C24H12 (P21/c): theory against experiment

Volume
- calculated, HSE06+D3: 9.696 Å³/atom
- calculated, r2SCAN+D3(BJ)-ATM: 9.58 Å³/atom
- calculated, r2SCAN+D3(BJ): 9.447 Å³/atom
- calculated, rVV10: 9.464 Å³/atom
- calculated, HSE06+D3(BJ): 9.492 Å³/atom
- calculated, r2SCAN+rVV10: 9.393 Å³/atom
- calculated, PET-OMAD-S+D3(BJ) (machine-learned potential): 9.124 Å³/atom
- experiment: 9.92 Å³/atom (diffraction)
- experiment: 9.85 Å³/atom (diffraction)

Formation energy
- calculated, r2SCAN+rVV10: 0.007 eV/atom
- experiment: 146.5 kJ/mol, or 0.04218 eV/atom (formation enthalpy, 298.15 K, micro-combustion calorimetry)